r²SCAN+U run on orthorhombic Fe2(TeO3)3 in Pnma finished: 2p orbital population per O atom (occupied states) = 5.1, occupied O 2p band center relative to the valence band maximum = -2.79 eV
r²SCAN+rVV10 run on monoclinic Ba3PdAs in P2_1/c finished: E_form = -0.89 eV per atom
HSE06 run on GdMnON in P4/nmm finished: theoretical band-gap energy = 0.42 eV
r2SCAN run on rhombohedral SrPt12B6 in R-3m finished: N(E_F) = 0.30 per eV per atom
r²SCAN+U run on Hg2MnF8 in C2/m finished: N_V (300 K) = 8e+20 per cm³, splitting between the top valence band and the next same-spin band = 0.15 eV, energy separation between the spin-up and spin-down valence-band maxima = 0.02 eV
r2SCAN run on RbTl2NpF8 in I-4m2 finished: electron effective mass in the ab plane = 11 m0
r²SCAN+rVV10 run on monoclinic CsPaOSe2 in P2_1/m finished: theoretical lowest direct bandgap including spin-orbit interaction = 2.16 eV
r2SCAN run on hexagonal CaLa5Al3 in P6_3/mcm finished: 5d orbital population per La atom (occupied states) = 2.3, La 5d-band center vs. E_F (occupied states) = -1.35 eV, 4f orbital population per La atom (occupied states) = 0.1, La 4f-band center vs. E_F (occupied states) = -0.84 eV, 3p orbital population per Al atom (occupied states) = 2.3, Al 3p-band center vs. E_F (occupied states) = -1.22 eV
r2SCAN run on orthorhombic SrAg6O4 in Pnna finished: d_NN(Ag–O) = 2.07 Å, d_NN(Sr–O) = 2.45 Å
r2SCAN run on orthorhombic La5Au2C2 in Pbam finished: Bader partial charge averaged over La sites = 1.28 e, Bader partial charge averaged over Au sites = -1.85 e, Bader partial charge averaged over C sites = -1.36 e
r2SCAN run on monoclinic CsRbSiO3 in C2/m finished: ΔE(VB1–VB2) = 0.09 eV
r2SCAN run on tetragonal Y5NiIr4 in P4/mmm finished: N(E_F) = 0.44 per eV per atom
r2SCAN run on Sc6Ni2Ga in Immm finished: interband ε_2 at 0.5 eV = 56, interband ε_2 at 0.75 eV = 41, interband ε_2 at 1 eV = 40, interband ε_2 at 1.25 eV = 34, interband ε_2 at 1.5 eV = 28, interband ε_2 at 2 eV = 18
r²SCAN+rVV10 run on monoclinic Ba3Se2S in C2/c finished: atomic volume = 34.9 A^3/atom
r2SCAN run on hexagonal ScMgZn2 in P6_3/mmc finished: Bader partial charge averaged over Sc sites = 1.43 e, Bader partial charge averaged over Mg sites = 1.47 e, Bader partial charge averaged over Zn sites = -1.45 e
r2SCAN run on LaMo2B6 in Immm finished: mean atoms-in-molecules (AIM) basin volume for La = 18.4 Å³, mean atoms-in-molecules (AIM) basin volume for Mo = 12.4 Å³, mean atoms-in-molecules (AIM) basin volume for B = 8.9 Å³
r2SCAN run on orthorhombic Sc4Al3Ge in Pmm2 finished: worst-axis ρ_0λ = 26.2 ×10⁻¹⁶ Ω m²
r²SCAN+U+rVV10 run on Cs2CoPdO4 in C2/m finished: d_NN(Co–O) = 1.79 Å, d_NN(Pd–O) = 1.99 Å, d_NN(Cs–O) = 2.96 Å
r2SCAN run on cubic LaAgAuSn in F-43m finished: 5d orbital population per Au atom (occupied states) = 9.6, Au 5d-band center vs. E_F (occupied states) = -4.76 eV, 5s orbital population per Sn atom (occupied states) = 1.5, Sn 5s-band center vs. E_F (occupied states) = -7.42 eV, 5p orbital population per Sn atom (occupied states) = 2.9, Sn 5p-band center vs. E_F (occupied states) = -2.73 eV
r2SCAN run on tetragonal SrAu4Sn6 in I-42m finished: bare conduction-electron plasma energy E_p = 2.93 eV, minimum Drude plasma frequency over polarization directions = 2.38 eV, position of the lowest plasmon resonance = 12.23 eV, plasmonic quality factor −ε_1/ε_2 at 633 nm = 0.46, solar-weighted absorptance of an optically thick sample = 31 %, light transmittance τ_v of a 10 nm layer = 18 %
r2SCAN run on monoclinic Sr3EuZr4O12 in Pm finished: μ_Eu = 6.69 μ_B
r²SCAN+rVV10 run on monoclinic Tl8Se3Br2 in C2/m finished: bromine electric field gradient (V_zz) = 4.18 ×10²¹ V/m², η_Q(Br) = 0.72, absolute value of eQV_zz/h at the bromine nucleus = 31.2 MHz, max. NQR freq. (Br) = 16.9 MHz
r²SCAN+rVV10 run on trigonal NaTl3Be2Cl8 in P-3m1 finished: conduction-band density-of-states effective mass = 1.5 m0, N_c at 300 K = 4.6e+19 per cm³, energy difference between the first and second conduction bands = 0.41 eV, hole effective mass = 1.5 m0, m_dh* = 3.9 m0, N_V (300 K) = 1.9e+20 per cm³
HSE06 run on Bi2Ir2O7 pyrochlore finished: theoretical band gap in the presence of spin-orbit coupling = 0.00 eV [experiment: band gap 0 eV (a metal, no gap)]